DFT results

| compound | space group | case | method | remark | result | observed |
|---|---|---|---|---|---|---|
| tetragonal AlCu2BS4 | I-4 | - | DD-RSH-CAM | - | theoretical widest gap in the density of states around EF 3.562 eV; theoretical HOMO-LUMO energy gap ΔEHL 3.562 eV | - |
| tetragonal BaZrO3 (barium zirconate) | I4/mcm | - | GW (G0W0@r²SCAN) | - | theoretical widest gap in the density of states around EF 4.758 eV; theoretical HOMO-LUMO energy gap ΔEHL 4.758 eV | BaZrO3 (cubic perovskite, Pm-3m): band gap = 4.74 eV (UV-visible transmittance) |
| tetragonal TaN (tantalum nitride) | I4_1md | P-on-N substitution, on 1 of 18 sublattice sites | DD-RSH-CAM+SOC | doubtful: the k-points may have missed a band edge, or a crossing of bands | theoretical widest gap in the density of states around EF 0.445 eV; theoretical HOMO-LUMO energy gap ΔEHL 0.445 eV | undoped TaN (ε, hexagonal B35): band gap = 0 eV (a metal, no gap) |
| orthorhombic Ga4CaSrO8 | Imm2 | neutral Sr self-interstitial, periodic cell with 28 atoms | HSE12 | - | theoretical widest gap in the density of states around EF 4.340 eV; theoretical HOMO-LUMO energy gap ΔEHL 4.340 eV | - |
| cubic AlTl2NaF6 | Fm-3m | neutral Tl antisite on the Al site, periodic cell with 40 atoms | HSE06 | - | theoretical widest gap in the density of states around EF 4.665 eV; theoretical HOMO-LUMO energy gap ΔEHL 4.665 eV | - |
| KH | Fm-3m | - | LDA | - | theoretical widest gap in the density of states around EF 3.077 eV; theoretical HOMO-LUMO energy gap ΔEHL 3.077 eV | - |
| tetragonal Al2Ru | I4/mmm | - | HSE03 | - | theoretical widest gap in the density of states around EF 0.304 eV; theoretical HOMO-LUMO energy gap ΔEHL 0.304 eV | Al2Ru (Fddd): band gap = 0.3 eV (polycrystal, 95% dense, Arrhenius fit of resistivity above 500 K) |
| BaHgSe2 | Pmc21 | - | r²SCAN+D3(BJ)-ATM | - | theoretical widest gap in the density of states around EF 1.186 eV; theoretical HOMO-LUMO energy gap ΔEHL 1.186 eV | band gap = 1.56 eV (optical diffuse reflectance spectroscopy) |
| trigonal GaIn5Se3S3 | P3m1 | Si-on-Ga substitution, on 1 of 4 sublattice sites | HSE06+D3(BJ) | doubtful | theoretical widest gap in the density of states around EF 0.917 eV; net μ_spin per cell 0.500 μB; maximum local spin moment 0.036 μB | - |
| rhombohedral Eu3B2O6 | R-3c | Si-on-B substitution, on 1 of 8 sublattice sites | HSE06 | - | theoretical widest gap in the density of states around EF 2.237 eV; theoretical HOMO-LUMO energy gap ΔEHL 0.136 eV; net μ_spin per cell 83 μB; maximum local spin moment 6.818 μB | - |
| trigonal AlGa3TeSe3 | P3m1 | Sb-on-Te substitution (next to 3 Al), on 1 of 6 sublattice sites | r²SCAN+D3(BJ) | doubtful | theoretical widest gap in the density of states around EF 0.445 eV | - |
| Ag2HgSnS3Se | Cm | Cl substituting for S (site 1 of 2), 1 in 12 | HSE06 | - | theoretical widest gap in the density of states around EF 0.685 eV; theoretical HOMO-LUMO energy gap ΔEHL 0.000 eV | - |
| Cd3Zn3S2Se4 | Cm | As substituting for S (site 2 of 2), 1 in 6 | PBE0 | - | theoretical widest gap in the density of states around EF 1.214 eV; net μ_spin per cell 1 μB; maximum local spin moment 0.282 μB | - |
| triclinic CdCu2GeSSe3 | P1 | Hg-on-Cd substitution, on 1 of 5 sublattice sites | evGW0@r²SCAN | - | theoretical widest gap in the density of states around EF 0.337 eV; theoretical HOMO-LUMO energy gap ΔEHL 0.337 eV | - |
| tetragonal GaAuSe2 | P4_2/m | I-on-Se substitution, on 1 of 16 sublattice sites | HISS | - | theoretical widest gap in the density of states around EF 2.745 eV; theoretical HOMO-LUMO energy gap ΔEHL 0.669 eV; net μ_spin per cell 1 μB; maximum local spin moment 0.150 μB | - |
| RbKMg2Bi2 | P4mm | - | PBEsol | - | theoretical widest gap in the density of states around EF 0.393 eV; theoretical HOMO-LUMO energy gap ΔEHL 0.393 eV | - |
| trigonal ZnCdMgSe3 | P3m1 | As-on-Se substitution (next to 1 Cd and 3 Mg), on 1 of 12 sublattice sites | HSE06 | - | theoretical widest gap in the density of states around EF 1.502 eV; theoretical HOMO-LUMO energy gap ΔEHL 0.000 eV; net μ_spin per cell 1 μB; maximum local spin moment 0.318 μB | - |
| hexagonal CaP (calcium monophosphide) | P-62m | Te-on-P substitution (site 1 of 2), on 1 of 18 sublattice sites | HSE06 | - | theoretical widest gap in the density of states around EF 0.432 eV; theoretical HOMO-LUMO energy gap ΔEHL 0.000 eV | - |
| zircon-type gadolinium vanadate | - | W-on-vanadium substitution, 25% W doping | mBEEF | - | theoretical widest gap in the density of states around EF 3.226 eV; theoretical HOMO-LUMO energy gap ΔEHL 0.000 eV | - |
| CaCo2P2 | P3221 | As substituting for P, 5.56% As | evGW@r²SCAN | - | theoretical widest gap in the density of states around EF 0.750 eV; theoretical HOMO-LUMO energy gap ΔEHL 0.750 eV | - |
| InMoO4F | C2/m | Ta substituting for Mo, 1 in 4 | r²SCAN0 | - | theoretical widest gap in the density of states around EF 3.252 eV; theoretical HOMO-LUMO energy gap ΔEHL 3.213 eV; net μ_spin per cell 1 μB; maximum local spin moment 0.730 μB | - |
| trigonal Mo2ZnMgN4 | P-3m1 | P-on-N substitution (next to 3 Mg and 3 Mo), on 1 of 16 sublattice sites | optB88-vdW | - | theoretical widest gap in the density of states around EF 0.551 eV; theoretical HOMO-LUMO energy gap ΔEHL 0.551 eV | - |
| tetragonal CrLi2F6 | P4_2/mnm | neutral missing Li atom, periodic cell with 36 atoms | r2SCAN | doubtful | theoretical widest gap in the density of states around EF 1.122 eV | - |
| spinel cadmium indate | - | - | PBEsol | - | theoretical widest gap in the density of states around EF 0.973 eV; theoretical HOMO-LUMO energy gap ΔEHL 0.973 eV | - |